Compound & Symmetry & System & Method & Remark & Result & measured \\
\hline
Co$_{2}$Cu$_{2}$In$_{2}$BiSb & No. 6 & - & r2SCAN & - & average nearest-neighbor distance around Bi (CN = 7) 2.802 Å; average nearest-neighbor distance around Sb (CN = 7) 2.766 Å & - \\
RbCo$_{3}$O$_{6}$ & No. 12 & (010)-oriented surface, 4.2 Å film & PBEsol & - & net spin moment 0.61 μ_B/atom & - \\
MnCr$_{3}$Co$_{4}$Ge$_{4}$ & No. 12 & - & r2SCAN & - & average nearest-neighbor distance around Mn (CN = 14) 2.691 Å; average nearest-neighbor distance around Cr (CN = 14) 2.689 Å & - \\
ScZrP$_{2}$ & No. 166 & V$_{\mathrm{Sc}}^{0}$, 52-atom cell & PBEsol & - & average DOS within approximately ±0.4 eV of the Fermi level 0.322 states/eV per atom & - \\
YZr4Ru5 & P4/mmm & (101) surface, 9.6 Å film & BEEF-vdW & - & calculated band gap E$_{g}$ 0.00 eV & - \\
TlGeI3 & Pnma & - & HSE06 & - & calculated band gap E$_{g}$ 2.63 eV & - \\
perovskite LaNiO$_{3}$ & No. 167 & Hf$_{\mathrm{Ni}}$, 25% Hf & HSE06 & - & average DOS within approximately ±0.4 eV of the Fermi level 0.000 states/eV per atom; total spin moment per cell 4 Bohr magnetons; maximum local spin moment 1.674 Bohr magnetons & - \\
CuMn$_{2}$GeO$_{6}$ & No. 146 & - & r2SCAN & - & average DOS within approximately ±0.4 eV of the Fermi level 0.396 states/eV per atom; DOS spin polarization near E$_{F}$ 99.63 %; maximum local spin moment 4.081 Bohr magnetons & - \\
HgN2 & C2/m & (010) surface, 8.7 Å film & HSE06 & doubtful: it includes the strain energy of another functional's geometry & surface energy -0.02 J/m^2 & - \\
CaCuZnAl & No. 160 & V$_{\mathrm{Cu}}^{0}$, 32-atom cell & r2SCAN & - & average DOS within approximately ±0.4 eV of the Fermi level 0.397 states/eV per atom & - \\
Sc$_{2}$RuGeSi & No. 12 & (010)-oriented surface, 8.1 Å film & PBEsol & - & average DOS within approximately ±0.2 eV of the Fermi level 0.883 states/eV per atom & - \\
Hf$_{2}$AlN MAX phase & No. 194 & N$_{\mathrm{i}}^{0}$, 32-atom cell & AM05 & - & average DOS within approximately ±0.4 eV of the Fermi level 0.360 states/eV per atom & - \\
BaSrCrO$_{4}$ & No. 11 & (010)-oriented surface, 11.5 Å film & r2SCAN & - & E$_{vac}$ − E$_{CBM}$ 2.28 eV & - \\
KCNSe & No. 57 & (010)-oriented surface, 10.0 Å film & HSE06@PBE & - & E$_{vac}$ − E$_{CBM}$ 1.62 eV & - \\
SrH$_{4}$O$_{2}$I$_{2}$ & No. 12 & V$_{\mathrm{H}}^{0}$, 27-atom cell, from the pure elements & SCAN & doubtful: it includes the strain energy of another functional's geometry & energy of formation 2.68 eV & - \\
MgSiO3 & Imm2 & S substituting for O (site 1 of 4), 1 in 18 & r2SCAN & - & lattice parameter a 2.818 Å; b lattice parameter 10.96 Å; c lattice constant 5.898 Å; average nearest-neighbor distance at the doped site 2.170 Å; ΔV/V (per-atom volumes) 6.132 % & - \\
ZrAuIn2 & P4/mmm & - & SOGGA & - & average DOS within approximately ±0.4 eV of the Fermi level 0.408 states/eV per atom & - \\
Pb3Sn3SSe5 & P3m1 & Sb substituting for Sn (site 2 of 3), 1 in 12 & HSE06 & - & calculated max. energy gap near E$_{F}$ 0.478 eV; calculated HOMO-LUMO energy gap ΔE$_{HL}$ 0.000 eV & - \\
Ba2SrCaTe4 & P2/m & As substituting for Te (next to 3 Ba, 2 Ca and 1 Sr), 4.17% As & PBEsol & doubtful & total spin moment per cell 0.496 Bohr magnetons; maximum local spin moment 0.235 Bohr magnetons & - \\
wolframite-type gallium tantalate & - & La$_{\mathrm{Ta}}$, 1 in 8 & r²SCAN50 & - & calculated max. energy gap near E$_{F}$ 3.129 eV; calculated HOMO-LUMO energy gap ΔE$_{HL}$ 2.958 eV; total spin moment per cell 2 Bohr magnetons; maximum local spin moment 0.512 Bohr magnetons & undoped GaTaO4 (P2/c): band gap 4.61 eV (powder, diffuse reflectance) \\
Ti4NiPt3Ge4 & P-43m & - & PBEsol & - & longitudinal wave velocity of the polycrystalline aggregate 5.247 km/s; speed of sound (shear waves, polycrystal) 2.731 km/s; Debye temperature (elastic) 356.4 K & - \\
HfIrCu$_{4}$ & No. 216 & V$_{\mathrm{Cu}}^{0}$, 24-atom cell & r2SCAN & - & average displacement of first-nearest-neighbor atoms away from the defect site -0.090 Å; maximum atomic displacement in the host lattice 0.108 Å & - \\
MgCdSSe & No. 26 & - & HSE06 & - & calculated band gap E$_{g}$ 2.87 eV & - \\
Au$_{2}$AgZn & No. 166 & - & r2SCAN & - & average DOS within approximately ±0.2 eV of the Fermi level 0.245 states/eV per atom; average v$_{F}$ 12.11 10⁵ m/s & - \\